Calculated properties

LDA predicts that cubic barium nickel cadmium carbide Ba₂NiCdC₆ (space group Fm3̄m, #225) has a net spin moment of 0.00 μ_B/atom.
PBE gives FePt (space group Pm-3m) (remark: not the ground state) a net spin moment of 1.73 μ_B/atom. In the lab, FePt (P4/mmm) shows a saturation moment per atom of 1.7 μB (magnetization).
PBE gives monoclinic CoRuGeSi (space group P2₁, #4) (in the CoNiGeSi lattice) a net spin moment of 0.20 μ_B/atom.
PBEsol predicts that cubic Pd-Fe compound PdFe (space group Pm3̄m, #221) (remark: not the ground state) has a net spin moment of 1.69 μ_B/atom. When Fe0.5Pd0.5 (alloy, Fm-3m) is measured, the saturation moment per atom is 1.604 μB.
PBE gives CdCuO2 (space group Pmc21) a net spin moment of 0.25 μ_B/atom.
PBE+U gives Co2Bi3O7 (space group Cmc21) a net spin moment of 0.42 μ_B/atom.
r2SCAN gives tetragonal Gd-Fe-Al compound GdFe₄Al₈ (space group I4/mmm, #139) a net spin moment of 1.06 μ_B/atom.
SCAN gives rhombohedral manganese cobalt gold antimonide Mn₂CoAuSb₂ (space group R3m, #160) a net spin moment of 1.36 μ_B/atom.
HSE06 gives MgCoAsCl (space group P3m1) a net spin moment of 0.44 μ_B/atom.
PBEsol gives orthorhombic CaMnAsBr (space group Pmm2, #25) (remark: not the ground state) a net spin moment of 1.22 μ_B/atom.
PBE gives hexagonal Y-Fe compound YFe₂ (space group P6₃/mmc, #194) ((0001) biaxial strain, ε = +0.75%) a net spin moment of 0.99 μ_B/atom. In the lab, unstrained YFe2 (cubic, Fd-3m) shows a saturation moment per atom of 0.967 μB (magnetization).
PBEsol gives cubic Mn-Al compound MnAl (space group Pm3̄m, #221) a net spin moment of 0.90 μ_B/atom.
PBE predicts that tetragonal Mn-Co compound MnCo₃ (space group P4/mmm, #123) ((001) biaxial strain, ε = +1%) has a net spin moment of 2.12 μ_B/atom. In the lab, unstrained Co0.75Mn0.25 (alloy, Fm-3m) shows a saturation moment per atom of 0.5 μB (magnetisation).
LDA gives Cr2SeTe (space group P4mm) a net spin moment of 0.12 μ_B/atom.
PBE predicts that cubic manganese cobalt gallium carbide Mn₈Co₁₃Ga₂C₆ (space group Fm3̄m, #225) has a net spin moment of 1.00 μ_B/atom.
r2SCAN gives Ba3LuV4O12 (space group R-3m) a net spin moment of 0.05 μ_B/atom.